germanium nitride (Ge3N4) (P31c) by HSE06 => calculated least direct gap 3.85 eV
Fe2O2(TeO3) (P21/c) by r2SCAN+U => calculated least direct gap 2.57 eV, calculated band gap with spin-orbit coupling 2.44 eV
normal spinel zinc ferrite by HSEsol => calculated least direct gap 2.85 eV, density 5.46 g/cm³, energy above competing phases 4 meV/atom; vs measured: smallest direct gap 2.3 eV (spinel, optical), density 5.34 g/cm³
SrFe2(SeO3)4 (P2/m) by r2SCAN+U => calculated least direct gap 2.58 eV
Ba4In2O7 (P21/c) by HSE06 => calculated least direct gap 3.73 eV
AgAlSiTe4 (I-4) by HSE06 => calculated least direct gap 2.43 eV
NaFeSnO4 (Pmc21) by r2SCAN+U => calculated least direct gap 2.02 eV
sodium octahydrotriborate (NaB3H8) (Pmn21) by HSE06 => calculated least direct gap 7.05 eV
HfW2O8 (C2/c) by HSE06 => calculated least direct gap 4.73 eV, calculated band gap with spin-orbit coupling 4.65 eV
α-Y2TiO5 by HSE06 => calculated least direct gap 5.33 eV, calculated band gap with spin-orbit coupling 5.19 eV
BaSrBiInO6 (F-43m) by r2SCAN+rVV10 => calculated least direct gap 0.38 eV
scheelite-type barium molybdate (I41/a) by HSE06 => calculated least direct gap 5.73 eV, calculated band gap with spin-orbit coupling 5.72 eV, density 4.88 g/cm³, energy above competing phases -145 meV/atom; vs measured: optical gap 4.5 eV (scheelite, powder, ball-milled 5 h at 500 rpm, crystallite size 24 nm, UV-Vis absorption), band gap 4.43 eV (Urbach fit of absorption edge), density 4.975 g/cm³ (scheelite)
tristrontium aluminate (Sr3Al2O6) (I4/mmm) by HSE06 => calculated least direct gap 3.86 eV; vs measured: Sr3Al2O6 (Pa-3): band gap 6.3 eV
ZnAlPS (R3m) by r2SCAN => calculated least direct gap 2.60 eV
BaPd2S4 (P21/m) by r2SCAN+rVV10 => calculated least direct gap 1.26 eV
Mg3Ga2Se6 (R3) by r2SCAN+U => calculated least direct gap 1.85 eV
SbAsS3 (Pnma) by HSE06+D3 => calculated least direct gap 1.27 eV, density 4.51 g/cm³, energy above competing phases 28 meV/atom; vs measured: SbAsS3 (getchellite, P21/c): density 3.92 g/cm³
lutetium tellurate (Lu2TeO6) (P42/mnm) by HSE06 => calculated least direct gap 4.70 eV, density 8.10 g/cm³, energy above competing phases 52 meV/atom
SrMg3GeN4 (I41/a) by HSE06 => calculated least direct gap 3.58 eV, calculated band gap with spin-orbit coupling 3.46 eV, density 4.10 g/cm³, energy above competing phases -55 meV/atom
rock-salt yttrium nitride (Fm-3m) by HSE06 => calculated least direct gap 1.56 eV, calculated band gap with spin-orbit coupling 1.07 eV; vs measured: smallest direct gap 1.45 eV (powder, optical absorption edge), band gap 1.5 eV
half-Heusler ScRhTe by r2SCANh => calculated least direct gap 1.28 eV, calculated band gap with spin-orbit coupling 1.15 eV, density 7.46 g/cm³, energy above competing phases -111 meV/atom
RaZnOSe (Cmcm) by HSE06 => calculated least direct gap 2.64 eV, calculated band gap with spin-orbit coupling 2.56 eV, density 7.23 g/cm³, energy above competing phases 46 meV/atom
Li3AgS2 (Ibam) by HSE06 => calculated least direct gap 3.19 eV, density 3.09 g/cm³, energy above competing phases 10 meV/atom
α-CF4 (C2/c) by HSE06 => calculated least direct gap 11.79 eV
Mg2InPN4 (Pmn21) by r2SCAN => calculated least direct gap 2.37 eV
3C-gallium phosphide by HSE06 => calculated least direct gap 2.87 eV; vs measured: smallest direct gap 2.78 eV (E0 end point of the alloy series)
aragonite-type lanthanum borate by HSE06 => calculated least direct gap 6.72 eV
Na3MoN3 (Cc) by HSE06 => calculated least direct gap 2.52 eV
Rb2HfO3 (Pnma) by HSE06 => calculated least direct gap 5.05 eV
K2AuP (Cmcm) by HSE06 => calculated least direct gap 1.49 eV
ZrGe2O6 (P-31m) by HSE06 => calculated least direct gap 5.53 eV
Sc2Se2S (C2/m) by HSE06 => calculated least direct gap 2.37 eV, calculated band gap with spin-orbit coupling 1.41 eV, density 4.02 g/cm³, energy above competing phases 8 meV/atom